compound	symmetry	case	method	remark	highest-frequency Γ mode without LO–TO splitting [cm⁻¹]	experimental value
SnTiN2	R-3m	-	MACE-MPA-0 (machine-learned potential)	without LO-TO splitting	470	-
ZrSiS	P4/nmm	6 GPa	CHGNet 0.3.0 (machine-learned potential)	without LO-TO splitting	375	ZrSiS (tetragonal PbFCl-type, P4/nmm) at ambient pressure: highest zone-centre phonon 347 cm⁻¹ (single crystal, 300 K, Raman spectroscopy)